DFT results

Formula	Symmetry	Case	Theory	Calculated energy band gap [eV]	expt.
Zn5PdPt4(110) surface	#123	8.0 Å film	DFT-PBEsol	0.0	-
Al2In3P3As2(100) surface	#44	6.1 Å film	DFT-HSE06	0.9	-
Cd4MgS3Se2(11-20) surface	#160	6.3 Å film	DFT-PBEsol	1.8	-
PdPt3(0001) surface	#194	9.3 Å film	HISS	0.0	-
Sn5Se4	#14	-	DFT (LDA)	0.0	-
InZn2La2(100) surface	#127	14.4 Å film	N12	0.0	-
Al5CoTaTi3(110) surface	#99	7.9 Å film	DFT-r2SCAN	0.0	-
AgPd2IrO6	#146	-	PBEsol+DMFT	0.0	-
Tl2ZnF4	I4/mmm	(001) surface, 6.9 Å film	HISS	5.6	-
Ga2IrO6	#58	-	DFT-HSE06	0.0	-
SnSi8C(010) surface	#8	7.4 Å film	rVV10	0.0	-
CoTi4Ge3(101) surface	#140	6.6 Å film	DFT-r2SCAN	0.0	-
SnMn2F6(11-20) surface	#162	11.1 Å film	DFT-r2SCAN	3.0	-
Cs2GaH4F	P4/mmm	-	DFT-r2SCAN	1.3	-
SnZr2(100) surface	#129	4.1 Å film	DFT-HSE06	0.0	-
Ag2Y3Si4(010) surface	#12	6.3 Å film	DFT-HSE06	0.0	-
Nb2Hf3C3N2	-	(110) surface slab, about 9 Å thick (on the ordered crystal's own axes)	DFT-HSE06	0.0	-
ZnHgMgS3	#44	-	DFT-HSE06	2.3	-
Pd2AuSn4	C2/m	-	MS-PBEl	0.0	-
VTa2C2	-	(11-20) surface slab, about 9 Å thick (on the ordered crystal's own axes)	DFT-r2SCAN	0.0	-
BiPd2Ca2(100) surface	#15	14.6 Å film	DFT-HSE06	0.0	-
In2Se (diindium selenide)	#194	(0001)-oriented surface, 5.6 Å film	r2SCAN+SOC	1.2	-
RhRu5(010) surface	#8	8.1 Å film	SOGGA	0.0	-
Sc6SiS5	C2/m	-	DFT-HSE06	0.0	-
Tl2Li3Br5	#12	-	DFT-HSE06	4.0	-
Pt5Co3(110) surface	#123	3.8 Å film	DFT-r2SCAN	0.0	-
Co3Ta2	#43	-	DFT-HSE06	0.0	-
Sn2Pd13(100) surface	#2	9.0 Å film	mBEEF	0.0	-
fcc zirconium(110) surface	-	4.7 Å film	HISS	0.0	bulk Zr (P63/mmc): band gap 0 eV (a metal, no gap)
orthorhombic NiGe	Pnma	(001) surface, 5.7 Å film	DFT (LDA)	0.0	-
U2PN2	P-3m1	-	DFT-PBEsol	0.0	-
SrLaAgSe3	P21/m	(001) surface, 9.7 Å film	mBEEF	1.8	-